{"formula": "HfSiC2", "sg": "Cm, No. 8", "case": "+1.2% shear, axes [001] and [010]", "xc": "DFT-PBEsol", "remark": "doubtful", "electron band mass [m_0]": 0.73}
{"formula": "Cd3SSeTe", "sg": "P3m1", "xc": "PET-OMat-S+D3(BJ) (machine-learned potential)", "remark": "without LO-TO splitting", "highest optical phonon frequency at Γ [cm^-1]": 281}
{"formula": "β-platinum(II) iodide", "sg": "P21/c, No. 14", "case": "+3% shear, axes [100] and [010]", "xc": "rev-vdW-DF2", "strain energy [meV per atom]": 1.654, "τ_shear [GPa]": 0.553}
{"formula": "Si3GeO8", "sg": "R-3, No. 148", "xc": "rev-vdW-DF2", "electron band mass [m_0]": 0.37}
{"formula": "Mg3GaC", "sg": "Pm-3m, No. 221", "xc": "PET-MAD-S 1.6 (machine-learned potential)", "lowest optical-branch frequency at the BZ center (negative for an imaginary mode) [cm^-1]": 126.3}
{"formula": "hexagonal perovskite rubidium nickel chloride", "case": "(0001) biaxial strain, ε = -1.5%", "xc": "B3LYP", "maximum site-projected spin moment [μB]": 1.633, "observed": "unstrained RbNiCl3 (P63/mmc): ordered moment = 1.3 μB (for Ni, at a low temperature, by neutron scattering)"}
{"formula": "ScCuSi", "sg": "P-62m, No. 189", "xc": "DFT (r2SCAN)", "N(E) within ~0.2 eV of EF [states/eV per atom]": 0.169}
{"formula": "CuBr2", "sg": "C2/m", "case": "-1.6% biaxial strain in the (001) plane", "xc": "r2SCAN+D3(BJ)", "a-axis lattice constant [Å]": 7.063, "cell parameter along the b axis [Å]": 3.404, "cell parameter along the c axis [Å]": 6.865, "ρ_calc [g/cm3]": 5.128, "average distance from each atom to its closest neighbor [Å]": 2.401, "shortest Br–neighbor distance in the first coordination shell [Å]": 2.401, "observed": "CuBr2 (C2/m): a = 7.21, b = 3.47, c = 7.05 Å (on the paper's own axes); unstrained CuBr2 (monoclinic, C2/m): density = 4.77 g/cm³"}
{"formula": "Li2InAlTe4", "sg": "I-4, No. 82", "xc": "DFT-PBE", "electron band mass [m_0]": 0.21}
{"formula": "SnCdO2", "sg": "P4mm, No. 99", "xc": "LDA+SOC", "remark": "doubtful: the cell is unstable against strain in DFT", "C11 [GPa]": 56.94, "C12 [GPa]": 71.48, "C13 [GPa]": 18.49, "C33 [GPa]": 35.76, "C44 [GPa]": -32.03}
{"formula": "BaSrTi2O6 (BST50)", "sg": "R3m, No. 160", "xc": "DFT-PBE", "V/N [Å³ per atom]": 12.9}
{"formula": "NiAs-type CuSn", "xc": "DFT-PBEsol", "incompressibility [GPa]": 92}